{"compound": "orthorhombic Al3As3Bi2In2", "space_group": "Imm2, No. 44", "method": "AM05", "cell volume per atom [Å³/atom]": 29}
{"compound": "rhombohedral ordered Sr0.5Ca0.5O", "space_group": "R-3m, No. 166", "method": "PET-OMat-S (machine-learned potential)", "C44 [GPa]": 62.57, "Hill-averaged Poisson ratio": 0.228, "longitudinal sound velocity vl (polycrystalline) [km s⁻¹]": 6.437, "vt (polycrystal) [km s⁻¹]": 3.820, "Debye temperature (elastic) [K]": 501.2}
{"compound": "orthorhombic Al3CuTi2", "space_group": "Cmmm, No. 65", "method": "PBEsol", "longitudinal sound velocity vl (polycrystalline) [km s⁻¹]": 7.130, "vt (polycrystal) [km s⁻¹]": 4.187, "Debye temperature (elastic) [K]": 562.4}
{"compound": "cubic AuCuMg2", "space_group": "Fm-3m, No. 225", "method": "PBEsol", "cell volume per atom [Å³/atom]": 16}
{"compound": "tetragonal CaGePt2Ti", "space_group": "I-4m2, No. 119", "method": "HSE06", "formation energy per atom [eV per atom]": -0.9}
{"compound": "TaWInC", "space_group": "P-6m2", "method": "HSE06", "formation energy per atom [eV per atom]": -0.1}
{"compound": "tetragonal BaFNaSe", "space_group": "P4/nmm, No. 129", "method": "PBEsol", "average electron effective mass [m_0]": 0.31}
{"compound": "monoclinic CoIrTa10", "space_group": "C2/m, No. 12", "method": "SCAN+rVV10", "net spin moment [Bohr magnetons per atom]": 0.1}
{"compound": "Ga2AlNAs2", "space_group": "I-4m2", "method": "SOGGA11", "C44 [GPa]": 45.15, "Hill-averaged Poisson ratio": 0.317, "calculated Vickers hardness (empirical relation) [GPa]": 6.068, "longitudinal sound velocity vl (polycrystalline) [km s⁻¹]": 5.492, "vt (polycrystal) [km s⁻¹]": 2.841, "Debye temperature (elastic) [K]": 358.9}
{"compound": "orthorhombic Ta2V3", "space_group": "Fmmm, No. 69", "system": "at 12 gigapascals", "method": "PBEsol", "electronic DOS in a window of about ±0.2 eV centered on the Fermi energy [states/eV per atom]": 1.258}
{"compound": "rhombohedral ordered Mg0.6Zn0.4O", "space_group": "R-3m, No. 166", "method": "PET-OMAD-S (machine-learned potential)", "lowest optical phonon frequency at Γ (imaginary shown as negative) [cm^-1]": 95.77, "lattice thermal conductivity at 300 K, averaged over x, y and z [W m-1 K-1]": 8.527, "lattice contribution to the thermal conductivity normal to the c axis at 300 K [W m-1 K-1]": 9.877, "κL,c(300 K) [W m-1 K-1]": 5.828, "directionally averaged lattice thermal conductivity at 300 K without isotope scattering [W m-1 K-1]": 8.733}
{"compound": "monoclinic InSSb3Se2Te3", "space_group": "Cm, No. 8", "method": "r²SCAN+D3(BJ)", "average electron effective mass [m_0]": 0.22}
{"compound": "tetragonal ordered Sr5Mg0.5Cd0.5", "space_group": "I4/mmm, No. 139", "system": "in the unit cell of Ca10MgCd", "method": "HSE06", "electronic DOS in a window of about ±0.4 eV centered on the Fermi energy [states/eV per atom]": 0.818}
{"compound": "rhombohedral ZnZrF6 (zinc fluorozirconate)", "space_group": "R-3, No. 148", "method": "optB88-vdW", "remark": "doubtful: it relaxed to a cell whose proportions differ from the given one's by over 8%", "cell volume per atom [Å³/atom]": 14}
{"compound": "hexagonal HfMoN4Zr2", "space_group": "P-6m2, No. 187", "method": "PBEsol", "lowest optical phonon frequency at Γ (imaginary shown as negative) [cm^-1]": 43.37, "ρab (phonon-limited, 300 K) [μΩ·cm]": 150.2, "phonon resistivity ρph parallel to c at T = 300 K [μΩ·cm]": 99.91, "electron-phonon coupling constant λ": 1.755, "electron MFP at 300 K [nm]": 1.625}
{"compound": "Ag2InAlS2Se2", "space_group": "C2", "method": "PBEsol", "formation energy per atom [eV per atom]": -0.5}
{"compound": "monoclinic ordered LaAlSe0.5S1.5", "space_group": "Pm, No. 6", "method": "PBEsol", "remark": "doubtful", "static k value": 29}
{"compound": "cubic FeGePtRh", "space_group": "F-43m, No. 216", "method": "LDA", "electronic DOS in a window of about ±0.2 eV centered on the Fermi energy [states/eV per atom]": 1.451, "mean magnitude of the group velocity on the Fermi surface [10⁵ m/s]": 2.188, "electron spin polarization in an energy window around EF [%]": -55.67, "largest atomic spin magnetic moment [μB]": 2.680}
{"compound": "orthorhombic AgAu4Ba2Cd2Zn", "space_group": "C222, No. 21", "method": "HISS", "remark": "doubtful", "electronic DOS in a window of about ±0.2 eV centered on the Fermi energy [states/eV per atom]": 0.337}
{"compound": "cubic HfS2 (hafnium(IV) sulfide)", "space_group": "Fd-3m, No. 227", "experiment": "HfS2 (CdI2-type layered hexagonal, P-3m1): band gap 2.01 eV (single crystal, 300 K, optical absorption)", "method": "r²SCAN", "computed band-gap energy [eV]": 0.9}
{"compound": "SbNO", "space_group": "Cc", "system": "+0.5% biaxial strain in the (001) plane", "method": "HSE06", "remark": "without LO-TO splitting", "ω_max(Γ) [cm^-1]": 928}
{"compound": "orthorhombic C4Si3Ti", "space_group": "Pmm2, No. 25", "method": "PBEsol", "bulk elastic modulus [GPa]": 205}
{"compound": "orthorhombic ordered Mg0.4Zn0.6S", "space_group": "Imm2, No. 44", "method": "HSE06", "computed band-gap energy [eV]": 3.7}
{"compound": "rhombohedral BaISbSr", "space_group": "R3m, No. 160", "method": "HISS", "C13 [GPa]": 14.22, "C33 [GPa]": 30.21, "C44 [GPa]": 12.83, "Hill-averaged Poisson ratio": 0.259, "longitudinal sound velocity vl (polycrystalline) [km s⁻¹]": 2.953, "vt (polycrystal) [km s⁻¹]": 1.685}
{"compound": "rhombohedral InS6Sc3", "space_group": "R3, No. 146", "method": "LDA", "remark": "without LO-TO splitting", "ω_max(Γ) [cm^-1]": 355}
{"compound": "tetragonal Ca2GaNRh", "space_group": "P4/mmm, No. 123", "method": "PBEsol", "bulk elastic modulus [GPa]": 82}
{"compound": "monoclinic Sn3O4 (tritin tetraoxide)", "space_group": "P21/c, No. 14", "system": "[001] axis strained by +2%, remaining dimensions unchanged", "experiment": "Sn3O4 (monoclinic, P21/c): highest zone-centre phonon 700 cm⁻¹ (film, 295 K, Raman)", "method": "rVV10", "remark": "without LO-TO splitting", "ω_max(Γ) [cm^-1]": 637}
{"compound": "Ta3NbV4Al4", "space_group": "Pmm2", "method": "r²SCAN", "electronic DOS in a window of about ±0.4 eV centered on the Fermi energy [states/eV per atom]": 0.776, "largest normal-mode wavenumber at the simulation cell's Brillouin-zone center [cm^-1]": 530.3, "mixing energy relative to TaVAl and NbVAl in the Imma structure [meV/atom]": 0.901}
{"compound": "rhombohedral AgBr2Li4N", "space_group": "R-3m, No. 166", "system": "in the unit cell of NaLi4NBr2", "method": "r²SCAN+D4", "remark": "doubtful", "average high-frequency dielectric constant": 4.590, "isotropically averaged refractive index n(λ → ∞)": 2.143}
{"compound": "4H-germanium", "system": "(11-20)-plane biaxial strain: +1.2%", "experiment": "unstrained Ge (4-layer polytype, P63/mmc): a = 3.99, c = 13.107 Å (powder X-ray diffraction refinement); unstrained Ge (fcc, Fd-3m): density 5.32 g/cm³ (293 K)", "method": "r²SCAN", "lattice parameter a [Å]": 4.035, "unit cell dimension c [Å]": 13.30, "ρ [g/cm³]": 5.188, "average distance from each atom to its closest neighbor [Å]": 2.463, "shortest Ge–X distance (X in the first shell) [Å]": 2.463, "d_max from Ge to its first coordination shell [Å]": 2.498}
{"compound": "SiSe2", "space_group": "I-42d", "experiment": "SiSe2 (phase not stated): band gap 2.4 eV", "method": "LDA", "computed band-gap energy [eV]": 2.1}
{"compound": "PbHfO3", "space_group": "Ima2", "experiment": "PbHfO3 (perovskite, Pbam): band gap 3.4 eV (optical measurement)", "method": "HSE06", "computed minimum direct band gap [eV]": 3.681}